Calculated properties

Fe$_{3}$CoPtNi (P4mm), biaxially strained by +1% in the (001) plane by PBEsol => V/N 12 Å³/atom
Ge$_{2}$Sb$_{2}$Se$_{5}$ (Cm), biaxially strained by -0.8% in the (010) plane by PBEsol => V/N 25 Å³/atom
Mg$_{2}$WB$_{6}$ (P6/mmm), biaxially strained by +1% in the (0001) plane by PBEsol => V/N 9 Å³/atom
TaWNbP3 (Cm) by vdW-DF-cx => V/N 15 Å³/atom
LaYO$_{3}$ (P3m1), biaxially strained by +1.2% in the (0001) plane by PBE => V/N 15 Å³/atom
Sr$_{2}$InSbN$_{4}$ (C2/m), biaxially strained by +1.5% in the (001) plane by PET-OMat-S (machine-learned potential) => V/N 15 Å³/atom
TiV$_{2}$NbO$_{8}$ (Immm) by optB88-vdW => V/N 11 Å³/atom
Ga$_{3}$B$_{3}$As$_{2}$Sb$_{4}$ (Cm) by PBEsol => V/N 21 Å³/atom
Se (P3$_{1}$21), uniaxially strained by +1.5% along [0001] by PBEsol+D3(BJ) => V/N 22 Å³/atom; vs experimental value: unstrained Se (P3121): volume = 26.10 Å³/atom (diffraction)
HfTiO$_{4}$ (P-42$_{1}$m), uniaxially strained by +0.5% along [100] by PBE => V/N 12 Å³/atom
Cu2SnS3 (Cm), +2% uniaxial strain along [100] by SevenNet-l3i5 (machine-learned potential) => V/N 21 Å³/atom; vs experimental value: unstrained Cu2SnS3 (Cc): volume = 20.06 Å³/atom (293 K, diffraction)
Be (P6$_{3}$/mmc), biaxially strained by +0.8% in the (0001) plane by PBE => V/N 8 Å³/atom; vs experimental value: unstrained Be (P63/mmc): volume = 8.11 Å³/atom (diffraction)
Cd$_{3}$Ga$_{2}$SnO$_{8}$ (Cm), biaxially strained by -1.2% in the (001) plane by LDA => V/N 12 Å³/atom
AuCuO4 (Amm2), at 2 GPa by vdW-DF-C09 => V/N 10 Å³/atom
FeCoW$_{2}$O$_{8}$ (P2), biaxially strained by +2% in the (001) plane by MACE-MPA-0 (machine-learned potential) => V/N 12 Å³/atom
Ge5SiN8 (I-4) by PBEsol => V/N 11 Å³/atom
SnSi$_{2}$ (Fm-3m) by GFN1-xTB (tight binding) => V/N 22 Å³/atom
LiF (I4/mmm) by LDA => V/N 9 Å³/atom; vs experimental value: LiF (Fm-3m): volume = 8.17 Å³/atom (diffraction)
Ca$_{3}$LaTa$_{3}$O$_{12}$ (R3m) by SevenNet-0 (machine-learned potential) => V/N 13 Å³/atom
VSn$_{2}$S$_{6}$ (P-3m1), biaxially strained by -2% in the (0001) plane by PBE+D3(BJ) => V/N 20 Å³/atom
InSc$_{3}$O$_{6}$ (Cm) by PBEsol => V/N 12 Å³/atom
PbCaFeTaO$_{6}$ (F-43m), 6 GPa by PBE (remark: doubtful) => V/N 12 Å³/atom
In2S3 (R-3m), -0.75% biaxial strain in the (0001) plane by PET-OMat-S+D3(BJ) (machine-learned potential) => V/N 22 Å³/atom; vs experimental value: unstrained In2S3 (R-3c): volume = 21.83 Å³/atom (diffraction)
Ir$_{2}$Ni$_{2}$SiGe$_{3}$ (Pm), 8 GPa by PBEsol => V/N 13 Å³/atom
CsPt2Se3 (R-3m), at 4 GPa by PBEsol => V/N 25 Å³/atom
GaAlP$_{2}$ (P-4m2), uniaxially strained by -0.75% along [100] by PBE+D3(BJ) => V/N 20 Å³/atom
KAgBr2 (P-3m1) by LDA => V/N 27 Å³/atom
tetragonal Ruddlesden-Popper Sr$_{3}$Hf$_{2}$O$_{7}$ (I4/mmm) by PBE => V/N 15 Å³/atom
MnGeO$_{3}$ (R3c), 2.5 GPa by MACE-MPA-0 (machine-learned potential) (remark: not the ground state) => V/N 10 Å³/atom; vs experimental value: MnGeO3 (Pbca) at ambient pressure: volume = 12.07 Å³/atom (diffraction)
CaSnHf$_{2}$O$_{6}$ (P4/mmm) by PBEsol => V/N 14 Å³/atom
CdSnO$_{3}$ (C2/m), uniaxially strained by +1.2% along [010] by MACE-MPA-0 (machine-learned potential) => V/N 14 Å³/atom
NbWSSe$_{3}$ (P3m1), biaxially strained by -1% in the (0001) plane by GFN1-xTB (tight binding) => V/N 18 Å³/atom